formula & space group & system & measured & functional & remark & result \\
\hline
wurtzite cadmium sulfide & - & - & a = 4.135, c = 6.749 Å (wurtzite, from (10-10) surface unit mesh, LEED intensity analysis), density = 4.82 g/cm³ (300 K) & PBEsol & - & cell length a 4.124 Å; lattice parameter c 6.710 Å; density ρ 4.855 g/cm3; mean NN distance 2.521 Å; shortest Cd nearest-neighbor distance 2.521 Å \\
cubic Laves phase YRh$_2$ & - & - & - & PBE & - & electronic DOS in a window of about ±0.2 eV centered on the Fermi energy 0.595 states/eV per atom \\
Ta3NbRu4Sb4 & P-43m & - & - & PET-OMAD-S (machine-learned potential) & - & volume per atom 19 Å³/atom \\
Nb1 Ta1 & Pm$\bar{3}$m, cubic & - & Nb1 Ta1 (alloy, Im-3m): electron–phonon coupling constant = 0.78 (by McMillan's formula, from measured Tc and Debye temperature) & r2SCAN & - & electron-phonon mass enhancement parameter λ 1.225; mean free path of electrons at 300 K 2.852 nm \\
aluminum (Al) & - & - & shear modulus = 24.5 GPa, Young's modulus = 69 GPa (wire), Poisson's ratio = 0.35 (refined aluminium), longitudinal speed of sound = 6.42 km/s (approximate), transverse speed of sound = 3.13 km/s, Debye temperature = 428 K (referred to 0 K) & r2SCAN & doubtful & G$_{Hill}$ 40.47 GPa; Hill-averaged Young's modulus 106.0 GPa; polycrystalline Poisson's ratio ν (Hill average) 0.309; aggregate compressional wave velocity V$_P$ 7.218 km/s; v$_t$ (polycrystal) 3.793 km/s; Debye characteristic temperature from elastic data 501.9 K \\
B1 scandium arsenide & - & - & volume = 20.39 Å³/atom (diffraction) & r2SCAN & - & volume per atom 21 Å³/atom \\
Al1 Ga1 In1 P3 & P3m1, trigonal & under uniaxial strain of +1.6% in the [0001] direction & - & HSE06@PBE & - & calculated E$_g$^dir 1.903 eV \\
B2 TiOs & - & - & - & AM05 & - & polarization-averaged intraband plasma energy 4.650 eV; ρ$_{0λ}$ averaged over transport directions 18.19 10⁻¹⁶ Ω m²; polycrystalline Poisson's ratio ν (Hill average) 0.276; aggregate compressional wave velocity V$_P$ 5.800 km/s; v$_t$ (polycrystal) 3.228 km/s; Debye characteristic temperature from elastic data 441.1 K \\